Calculated properties

Formula, Space group, Method, Remark, Magnetic moment [μB per atom], lab value
Cs1 K1 Se1, No. 74, GGA-PBE, -, 0.0, -
disilicon dinitride oxide, No. 36, GGA-PBE, -, 0.0, -
In2 Pd1 S4, No. 87, r²SCAN, -, 0.0, -
Be2 Os4 Si3, No. 38, r²SCAN, -, 0.0, -
B4 Ir1 Ta1, No. 51, r²SCAN, -, 0.0, -
Cu1 Mn2 Zn1, No. 225, r²SCAN, -, 0.0, -
Th3B2C3, P2/m, GGA-PBEsol, -, 0.0, -
As1 Mn1 Ni1, No. 216, r²SCAN, -, 1.3, -
As1 Co2 Mn1, No. 225, r²SCAN, -, 1.5, -
Cd3 Hg1 Te4, No. 215, r2SCAN+rVV10, -, 0.0, -
Ba1 C2 Hg1 O6, No. 14, r²SCAN, -, 0.0, -
F4 Fe1 Li1, No. 82, r2SCAN+U, the magnetic order is undecided, 0.0, -
LiHoS2, R-3m, r2SCAN+rVV10, 4f moments left out, 0.0, -
Ba1 O6 Sn1 Sr1 Zr1, No. 216, r²SCAN, -, 0.0, -
Au1 Cl6 Cu1 K2, No. 4, r2SCAN+rVV10, -, 0.0, -
double perovskite Ba2NiMoO6, Fm-3m, r2SCAN+rVV10, -, 0.0, -
inverse Heusler Fe2CoSi, No. 216, r²SCAN, -, 1.3, "saturation moment per atom = 1.22 μB (polycrystal, 5 K, SQUID magnetometry at 5 T)"
beryllium aluminum oxide, No. 62, PBE0, -, 0.0, -
RbSr2Br5, I4/mcm, r2SCAN+rVV10, -, 0.0, -
Sr2MnO3(OH), P21, r2SCAN+U, the magnetic order is undecided, 0.5, -
RbMgAuSe2, Cmme, r²SCAN, -, 0.0, -
Cr1 P1 Se3, No. 12, GGA-PBE, -, 0.0, -
Ag2 Ba1 Mg2, No. 139, GGA-PBE, -, 0.0, -
Li5AlS4, P21/m, GGA-PBE, -, 0.0, -
Lu2 O5 Ti1, No. 11, r²SCAN, -, 0.0, -
Cs1 Se3 Ta1, No. 186, GGA-PBE, -, 0.0, -
F6 Li1 Mg1 Mo1, No. 8, r2SCAN+U, -, 0.0, -
ScF3, Fd-3m, r²SCAN, -, 0.0, -
H2 Mg3 O10 S2, No. 12, HSE, -, 0.0, -
Co2 Li1 Mn1, No. 225, r2SCAN+rVV10, -, 0.0, -
Br6 Sn1 Th1, No. 174, r2SCAN+rVV10, -, 0.0, -
Cu2CdHfSe4, I-42m, r²SCAN, -, 0.0, -